C7H7NO3 (P-1): calculated and measured properties

Volume: lab: 9.92 Å³/atom (150 K, diffraction); 9.29 Å³/atom (150 K, diffraction) | calculated: r²SCAN+rVV10 8.74 Å³/atom